| Formula | Symmetry | System | Method | Remark | Result | expt. |
|---|---|---|---|---|---|---|
| trigonal Mo2 S7 Te1 W2 | P3m1 | under biaxial strain of +1.5% in the (0001) plane | PBE+D3(BJ) | - | ε⊥ (normal to the (0001) plane) -0.491 % | - |
| PtMoSeTe3 | - | sheet | r2SCAN+rVV10 | - | electronic density of states near the Fermi level (within about 0.2 eV) 0.636 states/eV per atom | - |
| rhombohedral La1 Rh3 | R3̄m | uniaxial strain ∥ [112̄0]: -2% | DFT (PBEsol) | - | lattice parameter c 26.38 Å; volumetric mass density 10.61 g/cm^3; average nearest-neighbour interatomic distance 2.704 Å; minimum first-shell coordination distance d_min of Rh 2.582 Å; largest Rh–ligand distance in the first coordination shell 2.756 Å; mean lateral strain ε_lat 0.764 % | unstrained La1 Rh3 (R-3m): a = 5.326, c = 26.46 Å (diffraction) |
| tetragonal Co2 Mn1 | I4/mcm | - | vdW-DF-C09 | - | electronic density of states near the Fermi level (within about 0.2 eV) 1.172 states/eV per atom; spin polarisation near the Fermi level 10.65 %; maximum site-projected spin moment 1.109 μB | - |
| wurtzite AlAs | P6₃mc | - | DFT (PBEsol) | - | computed direct band gap 1.769 eV | AlAs (zincblende, F-43m): smallest direct gap = 3.14 eV (300 K, transmission) |
| tetragonal As1 In2 P1 | I4̄2d | - | DFT (PBEsol) | doubtful: so small a gap may close between the k-points | computed bandgap 0.08 eV | - |
| trigonal Mo3 S3 Se5 W1 | P3m1 | under biaxial strain of +3% in the (0001) plane | PBE+D3(BJ) | - | conduction-band effective mass 0.66 m0 | - |
| monoclinic Ge2 Hg3 K2 Se8 | C2 | - | PBE+D3(BJ) | - | average volume per atom 29.2 Å³/atom | Ge2 Hg3 K2 Se8 (Aea2): volume = 28.50 Å³/atom (diffraction) |
| tetragonal Ba2 O6 Sn1 Ti1 | P4/mmm | under biaxial strain of +4.5% in the (001) plane | DFT (PBE) | - | average volume per atom 14.8 Å³/atom | - |
| tetragonal Hf1 O4 Ti1 | I4₁md | - | DFT-LDA | - | orientationally averaged effective hole mass (harmonic average) 2.277 m0 | - |
| rhombohedral Cd1 O6 Sn2 Zn1 | R3 | +1.2% shear, axes [0001] and [112̄0] | DFT (PBE) | - | average nearest-neighbour interatomic distance 2.086 Å; minimum first-shell coordination distance d_min of Cd 2.226 Å; largest Cd–ligand distance in the first coordination shell 2.531 Å | - |
| monoclinic La2 Nb1 O8 Ta1 | P2 | - | DFT (PBEsol) | - | orientationally averaged effective hole mass (harmonic average) 1.870 m0 | - |
| Pb2ZrNbO6 | P4/mmm | started as Pmmm | r2SCAN meta-GGA | - | average volume per atom 13.9 Å³/atom | - |
| hexagonal YAlO₃ | P6₃/mmc | - | revPBE | - | computed direct band gap 3.808 eV | - |
| rhombohedral C1 Ge1 Pb2 | R3m | - | PET-OMAD-S (machine-learned potential) | - | lowest optical phonon frequency at Γ (imaginary shown as negative) 38.06 cm^-1 | - |
| zinc-blende ZnTe | - | (111)-plane biaxial strain: +2%, cell clamped out of plane | DFT-LDA | - | strain energy 7.674 meV per atom; ⟨σ∥⟩ (tension positive) 2.491 GPa | - |
| tetragonal Ga1 In1 O2 | P4mm | - | rev-vdW-DF2 | - | average volume per atom 16.3 Å³/atom | - |
| hexagonal As4 Mo3 Ta1 | P6̄m2 | - | DFT (PBE) | - | electronic density of states near the Fermi level (within about 0.4 eV) 0.445 states/eV per atom; energy relative to the Pmm2 ordering -11.51 meV per atom | - |
| trigonal Cd1 Cu1 S2 | P3m1 | - | PET-OMat-S (machine-learned potential) | - | second-order elastic constant C44 10.77 GPa; Poisson's ratio (Voigt–Reuss–Hill average) 0.393; polycrystalline P-wave velocity 4.185 km/s; aggregate shear-wave velocity VS 1.760 km/s; ΘD (elastic) 213.0 K | - |
| Cd6S5Te | P3m1 | -0.75% biaxial strain in the (0001) plane | MACE-MPA-0 (machine-learned potential) | - | average volume per atom 27.7 Å³/atom | - |
| trigonal In1 O3 Sc1 | P3m1 | - | PBE0 | - | computed bandgap 4.09 eV | - |
| monoclinic Al6 Nb1 Ti1 | C2/m | - | PET-MAD-S 1.6 (machine-learned potential) | without LO-TO splitting | ω_max(Γ) 349 cm^-1 | - |
| cubic I1 K1 | Fm3̄m | - | PET-OMAD-S+D3(BJ) (machine-learned potential) | - | bulk modulus K 16 GPa | bulk modulus = 12.3 GPa (single crystal, 298 K, from single-crystal elastic constants) |
| LaIrSi3 | I4mm | - | vdW-DF-cx | - | electronic density of states near the Fermi level (within about 0.2 eV) 0.325 states/eV per atom | - |
| monoclinic Pt1 Sn1 Te4 | P2/m | under biaxial strain of -2% in the (010) plane | rev-vdW-DF2 | - | unit cell dimension a 5.404 Å; unit-cell parameter b 4.220 Å; lattice parameter c 7.151 Å; volumetric mass density 8.392 g/cm^3; average nearest-neighbour interatomic distance 2.774 Å; minimum first-shell coordination distance d_min of Sn 2.935 Å | - |
| MoSi2-type Au2Al | I4/mmm | -1% uniaxial strain along [001] | EAM (force field) | - | lowest optical phonon frequency at Γ (imaginary shown as negative) 95.06 cm^-1 | - |
| tetragonal P2 Sc3 | P4/m | - | DFT (PBE) | - | average volume per atom 19.2 Å³/atom | - |
| Zr3TiO8 | Amm2 | -0.5% uniaxial strain along [100] | rigid-ion Morse (force field) | doubtful | strain energy 0.221 meV per atom; σ (uniaxial, tension positive) -1.268 GPa | - |
| monoclinic Cu3 In2 O6 Sc1 | C2/m | - | vdW-DF-cx | - | conduction-band effective mass 0.57 m0 | - |
| rhombohedral As1 In5 P4 | R3m | - | SevenNet-l3i5+D3(BJ) (machine-learned potential) | without LO-TO splitting | ω_max(Γ) 345 cm^-1 | - |
| β-MoGe₂ | - | - | DFT (PBEsol) | without LO-TO splitting | ω_max(Γ) 264 cm^-1 | - |
| orthorhombic Ca1 Ir2 Mn5 | Amm2 | - | LAK | doubtful: it includes the strain energy of another functional's geometry | formation enthalpy -0.09 eV per atom | - |